Simulation summary

Al2 Ge2 O7 [C2/c] was studied in HSE, where its high-frequency relative permittivity equals 2.88, its refractive index equals 1.70, its optical birefringence equals 0.021, its sub-gap reflectivity R equals 0.067 and its electronic polarizability equals 11.6 Å³ per formula unit. Within r2SCAN + SOC, p-type carriers in Br1 Lu1 S1 [Pmmn] is found to have a thermoelectric power (TEP) at 300 K with doping of 1e+18 per cubic centimetre of 473 μV K⁻¹, a thermoelectric power (TEP) at 300 K with doping of 1e+19 per cubic centimetre of 281 μV K⁻¹, a thermoelectric power (TEP) at 300 K with doping of 1e+20 per cubic centimetre of 131 μV K⁻¹ and a thermoelectric power (TEP) at 300 K with doping of 1e+21 per cubic centimetre of 49 μV K⁻¹. Within r²SCAN, Li1 S3 Sb1 Sr1 [P2_1/c] (at 300 kelvin) is found to have a 3rd-order/2nd-order force ratio in percent for thermal displacements with classical statistics of 22, a percentage of the inverse lifetime of heat-carrying phonons due to four-phonon collisions of 6 and a 100 × κC/(κP + κC) of 14. Mo5Ge3C [P63/mcm] was studied in r²SCAN (remark: without LO-TO splitting), where its highest-frequency Γ mode without LO–TO splitting equals 679 cm⁻¹. Within r2SCAN + SOC, p-type carriers in O2 Sc2 Se1 [P6_3/mmc] is found to have a thermoelectric power (TEP) at 600 K with doping of 1e+18 per cubic centimetre of 563 μV K⁻¹, a thermoelectric power (TEP) at 600 K with doping of 1e+19 per cubic centimetre of 366 μV K⁻¹, a thermoelectric power (TEP) at 600 K with doping of 1e+20 per cubic centimetre of 185 μV K⁻¹ and a thermoelectric power (TEP) at 600 K with doping of 1e+21 per cubic centimetre of 75 μV K⁻¹. B1 Li3 O3 [P2_1/c] was studied in r²SCAN, where its per-axis rms displacement of Li atoms from equilibrium at 0 K equals 0.080 Å, its per-axis rms displacement of B atoms from equilibrium at 0 K equals 0.053 Å and its per-axis rms displacement of O atoms from equilibrium at 0 K equals 0.058 Å. Al2 Ge1 O7 Sr2 [P2_1] was studied in r²SCAN, where its √⟨u_a²⟩ of Ge at 298 K equals 0.068 Å, its √⟨u_b²⟩ of Ge at 298 K equals 0.067 Å, its u_rms,∥c(Ge, 298 K) equals 0.068 Å, its √⟨u_a²⟩ of O at 298 K equals 0.084 Å, its √⟨u_b²⟩ of O at 298 K equals 0.093 Å and its u_rms,∥c(O, 298 K) equals 0.093 Å. P1 Pd5 Zn1 [P4/mmm] was studied in r²SCAN, where its average vibrational frequency of the palladium atoms equals 141 cm⁻¹, its average vibrational frequency of the zinc atoms equals 126 cm⁻¹ and its average vibrational frequency of the phosphorus atoms equals 283 cm⁻¹. Ag2 Gd1 In1 [Fm-3m] was studied in r²SCAN, where its per-axis rms displacement of Gd atoms from equilibrium at 0 K equals 0.038 Å, its per-axis rms displacement of Ag atoms from equilibrium at 0 K equals 0.048 Å and its per-axis rms displacement of In atoms from equilibrium at 0 K equals 0.041 Å. Mo1 O8 W1 Zr1 [P3m1] was studied in r2SCAN+rVV10 and r2SCAN, where its dominant Raman mode frequency equals 781 cm⁻¹, its percent area of the most intense Raman band equals 39, its Raman efficiency dS/dΩ of the most intense line equals 420 ×10⁻⁹ per cm per sr, its differential Raman cross section per unit volume summed over all lines equals 1100 ×10⁻⁹ per cm per sr and its average ion-clamped dielectric constant equals 3.80. P-type carriers in Ba1 C2 N2 S2 [C2/c] was studied in HSE06 + SOC (remark: The holes are so heavy that they may hop rather than move in bands, which the calculation assumes), where its thermoelectric power (TEP) at 300 K with doping of 1e+18 per cubic centimetre equals 733 μV K⁻¹, its thermoelectric power (TEP) at 300 K with doping of 1e+19 per cubic centimetre equals 535 μV K⁻¹, its thermoelectric power (TEP) at 300 K with doping of 1e+20 per cubic centimetre equals 338 μV K⁻¹ and its thermoelectric power (TEP) at 300 K with doping of 1e+21 per cubic centimetre equals 152 μV K⁻¹. P-type carriers in Lu1 S2 Tl1 [R-3m] was studied in HSE06 + SOC, where its thermoelectric power (TEP) at 300 K with doping of 1e+18 per cubic centimetre equals 376 μV K⁻¹, its thermoelectric power (TEP) at 300 K with doping of 1e+19 per cubic centimetre equals 190 μV K⁻¹ and its thermoelectric power (TEP) at 300 K with doping of 1e+20 per cubic centimetre equals 56 μV K⁻¹. Se1 Zn1 [Fm-3m] was studied in HSE06 + SOC, where its intrinsic Seebeck coefficient at 300 K equals 46 μV K⁻¹, its intrinsic Seebeck coefficient at 600 K equals 48 μV K⁻¹ and its intrinsic Seebeck coefficient at 900 K equals 40 μV K⁻¹. Within r²SCAN, L21 Co2ZrAl is found to have an average vibrational frequency of the cobalt atoms of 192 cm⁻¹, an average vibrational frequency of the zirconium atoms of 199 cm⁻¹ and an average vibrational frequency of the aluminum atoms of 287 cm⁻¹. Within r2SCAN+rVV10, Cs4 O4 Ru1 [C2/m] is found to have a √⟨u_a²⟩ of Cs at 298 K of 0.136 Å, a √⟨u_b²⟩ of Cs at 298 K of 0.144 Å, a u_rms,∥c(Cs, 298 K) of 0.133 Å, a √⟨u_a²⟩ of Ru at 298 K of 0.101 Å, a √⟨u_b²⟩ of Ru at 298 K of 0.110 Å and a u_rms,∥c(Ru, 298 K) of 0.106 Å. Measurements on MnB2 (P6/mmm) find a linear thermal expansion coefficient of 5.1 10⁻⁶/K (in the basal plane, 300 K, high-temperature X-ray powder diffraction) and a linear thermal expansion coefficient of 14.6 10⁻⁶/K (along c, 300 K, high-temperature X-ray powder diffraction). AlB2-type MnB2 [P6/mmm] was studied in r²SCAN, where its axial thermal expansivity (1/a)(da/dT) at 300 K equals 5.7 ppm/K, its αb (300 K) equals 5.7 ppm/K and its lattice thermal expansion coefficient (1/c)(dc/dT) at 300 K equals 13.4 ppm/K.